Simulation summary

In1 N2 Sc1 [C2/m, No. 12], +2.4% strain along [001], no Poisson relaxation | PET-OMat-S (machine-learned potential) | energy difference ΔE with respect to the unstrained lattice: 6.532 meV atom⁻¹ | uniaxial normal stress (compression negative): 6.919 GPa
GeFBr [Pmn21] | r²SCAN+rVV10+SOC | volume: 21.6 Å3/atom
Hf1 In1 Zr1 [P4/nmm, No. 129] | GGA-PBEsol | formation energy from the elements: -0.15 eV atom⁻¹
Hf3 Sn1 [Pm-3n, No. 223] | GGA-PBEsol | DOS near EF (about ±0.2 eV): 1.212 states/eV per atom | GH: 42.16 GPa | Hill Young's modulus EH: 113.1 GPa | c11: 232.0 GPa | c12: 61.74 GPa | c44: 25.23 GPa
Mo1 Nb1 O9 W1 [P3m1, No. 156] | r2SCAN meta-GGA | crystallographic density Dx: 4.964 g cm⁻³ | mean nearest-neighbour (NN) spacing: 1.813 Å | a-axis length: 5.450 Å | c lattice constant: 6.719 Å
As4 Cs1 K1 Mg4 Rb2 [I4mm, No. 107] | GGA-PBEsol | Debye temperature from elastic constants: 234.3 K
Ge1 O6 S1 Sr1 [P312, No. 149] | SevenNet-l3i5 (machine-learned potential) | GH: 54.44 GPa | Hill Young's modulus EH: 141.0 GPa | c11: 249.9 GPa | c12: 107.0 GPa | c13: 51.21 GPa | c33: 159.6 GPa
C1 N2 O2 Y2 [P63/mmc, No. 194] | DD-RSH-CAM | theoretical Eg^dir: 6.295 eV
B2 Co2 La1 [Fddd, No. 70], fixed YCo2B2 cell | r2SCAN meta-GGA (remark: doubtful: the average over energy may be far from the value at the Fermi level itself, and can even change the other way) | DOS near EF (about ±0.2 eV): 0.404 states/eV per atom
As3 Au2 Ba3 Pt1 [R32, No. 155] | HSE12 | theoretical energy band gap: 0.00 eV
CaCu2Si2N [Fmmm] | LAK | DOS near EF (about ±0.4 eV): 0.261 states/eV per atom
Li1 O4 Rb1 S1 [F-43m, No. 216] | r2SCAN meta-GGA | volume: 16.2 Å3/atom [experimental value: Li1 O4 Rb1 S1 (P21/c): volume = 15.01 Å³/atom (diffraction)]
Be2 F5 Rb1 [C2, No. 5], +4.5% [010]/[100] shear strain | GGA-PBEsol (remark: without LO-TO splitting) | highest phonon wavenumber at q = 0 (without LO–TO splitting): 950 1/cm
Ga5AlSb6 [C222] | vdW-DF3-opt1 (remark: doubtful: it includes the strain energy of another functional's geometry) | formation energy from the elements: -0.13 eV atom⁻¹
Pt5 W1 [P-62m, No. 189], +3% strain along [1-100], no Poisson relaxation | GGA-PBEsol (remark: without LO-TO splitting) | highest phonon wavenumber at q = 0 (without LO–TO splitting): 178 1/cm
wurtzite BN | DD-r²SCANH | theoretical energy band gap: 7.35 eV [experimental value: BN (hexagonal, P63/mmc): band gap = 6.4 eV (approximate)]
As2 Cd1 [P-3m1, No. 164] | RPA@r²SCAN (remark: doubtful: it includes the strain energy of another functional's geometry) | formation energy from the elements: 0.11 eV atom⁻¹ [experimental value: As2 Cd1 (I4122): formation enthalpy = -4.2 kcal/mol (298 K)]
NiPtAg2O4 [P2/m], -1.5% uniaxial strain along [010] | HSE06 hybrid DFT | a-axis length: 6.176 Å | lattice parameter b: 2.887 Å | c lattice constant: 6.388 Å | crystallographic density Dx: 8.697 g cm⁻³ | mean nearest-neighbour (NN) spacing: 1.989 Å | minimum first-shell coordination distance d_min of Ni: 1.880 Å
Ge1 Si2 Sn1 [Cm, No. 8], -1.5% strain along [010], no Poisson relaxation | GGA-PBEsol | energy difference ΔE with respect to the unstrained lattice: 2.165 meV atom⁻¹ | uniaxial normal stress (compression negative): -1.885 GPa
I7 In1 Pb1 Sn1 [Cm, No. 8] | r2SCAN meta-GGA (remark: doubtful) | electron effective mass: 0.91 m_0
β-Ga2O3, (010) biaxial strain, ε = +3% | HSE06 hybrid DFT | theoretical Eg^dir: 3.841 eV | energy difference ΔE with respect to the unstrained lattice: 21.34 meV atom⁻¹ | average in-plane normal stress (+ tensile, − compressive): 10.41 GPa [experimental value: unstrained Ga2O3 (β, C2/m): smallest direct gap = 4.9 eV (ARPES)]
Ga1 Mg2 Zr2 [I4/mmm, No. 139] | r2SCAN meta-GGA | crystallographic density Dx: 4.762 g cm⁻³ | mean nearest-neighbour (NN) spacing: 2.961 Å | a-axis length: 3.048 Å | c lattice constant: 22.58 Å | ⟨dNN⟩ (Ga site, 12-fold coordination): 2.951 Å
Se3 Te1 W2 [P3m1, No. 156], (0001) biaxial strain, ε = -3% | rVV10 | theoretical Eg^dir: 1.236 eV
antiperovskite Ti3InN | GGA-PBEsol | formation energy from the elements: -0.99 eV atom⁻¹
Cu7 Ru1 [Fm-3m, No. 225] | vdW-DF-cx | DOS near EF (about ±0.2 eV): 0.671 states/eV per atom
Cs3NaAu4 [Pm-3m] | PET-MAD-S 1.6 (machine-learned potential) | polycrystalline longitudinal elastic wave velocity vl: 1.880 km/s | polycrystalline transverse sound velocity: 1.028 km/s | Debye temperature from elastic constants: 98.26 K
N1 Pt6 Zn2 [Fm-3m, No. 225] | HISS | DOS near EF (about ±0.2 eV): 0.446 states/eV per atom
O6 Sr1 Ta2 [P4/mmm, No. 123] | r²SCANh | theoretical energy band gap: 3.47 eV [experimental value: O6 Sr1 Ta2 (orthorhombic, Pnma): band gap = 4.4 eV]
As1 Mg1 Sb1 [I212121, No. 24] | HSE12s | polycrystalline longitudinal elastic wave velocity vl: 3.640 km/s | polycrystalline transverse sound velocity: 2.024 km/s | Debye temperature from elastic constants: 223.2 K
Ge1 S2 [Fdd2, No. 43] | GGA-PBEsol | volume: 27.5 Å3/atom [experimental value: volume = 24.82 Å³/atom (diffraction)]
Zn2CdHgS3Se [Pm], +2.4% biaxial strain in the (001) plane | GW (G₀W₀@HSE06) | theoretical Eg^dir: 1.787 eV
Cu1 Mg1 Ni1 Sn1 [F-43m, No. 216] | GGA-PBEsol | c44: 76.11 GPa | Drude plasma energy ħω_p averaged over directions: 6.496 eV | ρ0λ averaged over transport directions: 10.64 10⁻¹⁶ Ω m² | polycrystalline Poisson's ratio ν (Hill average): 0.332 | polycrystalline longitudinal elastic wave velocity vl: 4.753 km/s | polycrystalline transverse sound velocity: 2.385 km/s